DFT results

(110)-oriented tetragonal intermetallic Ti3RuPd4 surface (space group P4/mmm), 11.2 Å thick by BEEF-vdW → WF 4.56 eV
(100)-oriented tetragonal intermetallic CoAgAl2 surface (space group I-4m2), 5.5 Å thick by HSE06 → density of states within about 0.2 eV of the Fermi energy 0.416 states/eV per atom
trigonal intermetallic ScHf3Al8 (space group P3m1), neutral Sc_Hf defect (next to 12 Al, 3 Hf and 1 Sc), supercell of 36 atoms by PBEsol → density of states within about 0.4 eV of the Fermi energy 0.439 states/eV per atom
hexagonal Zr4InN3 (zirconium indium nitride) (space group P6_3/mmc), C_N defect (site 2 of 2), 1 out of 18 by TM (remark: doubtful: it includes the strain energy of another functional's geometry) → ΔE_sub 1.38 eV
tetragonal intermetallic Ti4RuPd (space group P4/mmm) by vdW-DF → density of states within about 0.2 eV of the Fermi energy 0.721 states/eV per atom
rhombohedral Hf6NO (space group R-3), neutral V_N defect, supercell of 32 atoms by PBEsol → density of states within about 0.4 eV of the Fermi energy 0.548 states/eV per atom
wurtzstannite CZGeS, Ti_Cu defect, 1 out of 8 by r2SCAN (remark: doubtful: the cells may differ in a second way, such as a distortion that only some of them made, so their differences needn't come from the stated change) → total spin magnetic moment of the cell 1 Bohr magnetons, maximum site-projected spin moment 0.704 Bohr magnetons
triclinic Ba2Ru3O10 (barium ruthenium oxide) (space group P-1), neutral V_O defect (site 2 of 4), 30-atom supercell, referenced to the pure elements by PBEsol → formation energy 1.13 eV
triclinic BiIn2Sb3Te9 (space group P1), neutral Sb_In defect (site 1 of 2), supercell of 30 atoms by HSE06+D3(BJ) → density of states within about 0.4 eV of the Fermi energy 0.122 states/eV per atom
Pb3CdSe3Te (space group R3m), neutral Te-on-Se antisite (site 1 of 3), 32-atom cell, from the pure elements by PET-OMat-S (machine-learned potential) → formation energy 0.37 eV
(001)-oriented cubic calcium zirconium hexafluoride surface (space group Fm-3m), 8.5 Å thick by HISS → electron affinity χ 1.98 eV
VPt3 (space group Pm-3m) by PBEsol → density of states within about 0.4 eV of the Fermi energy 1.023 states/eV per atom, spin polarization near E_F 65.28 %, maximum site-projected spin moment 1.375 Bohr magnetons, MAE per atom (> 0 for easy axis) 0.000 meV per atom, K_u 0.000 MJ/m³, local orbital moment on the most magnetic species 0.020 Bohr magnetons [lab value: VPt3 (phase not stated): ordered moment 1 μB (for V, 1.7 K, atomically ordered)]
trigonal intermetallic CoAg2Cu3 (space group P-3m1) by GAM → net magnetic moment μ 0.28 μB/atom
orthorhombic InGaSb2 (indium gallium antimonide) (space group C222), neutral V_Ga defect (site 2 of 2), supercell of 36 atoms by r2SCAN → density of states within about 0.4 eV of the Fermi energy 0.399 states/eV per atom
ZrNb2C3 (space group Immm) by r2SCAN → density of states within about 0.2 eV of the Fermi energy 0.306 states/eV per atom
rhombohedral KZrTe2 (potassium zirconium telluride) (space group R3m), (11-20) slab, 6.1 Å thick by HSE06 → theoretical band-gap energy 0.00 eV
tetragonal intermetallic MnAuZn2 (space group I-4m2), neutral Zn_Mn defect, 32-atom supercell, referenced to the pure elements by r2SCAN → formation energy 0.40 eV
trigonal intermetallic Pd9Sn2Pb (space group P-3m1) by SCAN+rVV10 → formation energy from the elements -0.43 eV atom⁻¹
(100)-oriented orthorhombic rubidium iodate surface (space group Pmn2_1), 12.6 Å thick by HISS+SOC → theoretical smallest direct gap 5.128 eV [lab value: bulk RbIO3 (R3m): optical gap 4.0 eV (at an unstated temperature)]
triclinic Pb8S4SeTe3 (space group P-1), neutral V_Pb defect (site 3 of 4), 32-atom supercell, referenced to the pure elements by PET-OMAD-S (machine-learned potential) → formation energy 1.54 eV
hexagonal intermetallic Mg2RhAl3 (space group P6_3/mmc) by r2SCAN → density of states within about 0.4 eV of the Fermi energy 0.361 states/eV per atom
Pb2SnSTe2 (space group P3m1), Br substituting for Te (next to 6 Pb), 1 in 8 by HSE06 (remark: doubtful: the cells may differ in a second way, such as a distortion that only some of them made, so their differences needn't come from the stated change) → theoretical maximum bandgap in the neighbourhood of the Fermi energy 0.629 eV, theoretical energy gap between occupied and unoccupied states 0.000 eV
orthorhombic InGa4Sb5 (indium gallium antimonide) (space group Imm2) by evGW0@r2SCAN (remark: doubtful) → RI at 589 nm 4.529, extinction coefficient k at 589 nm 0.584
(10-11)-oriented rhombohedral intermetallic Fe2Co2Al surface (space group R-3m), 9.9 Å thick by r2SCAN → density of states within about 0.2 eV of the Fermi energy 0.455 states/eV per atom, spin polarization near E_F -37.85 %, maximum site-projected spin moment 3.035 Bohr magnetons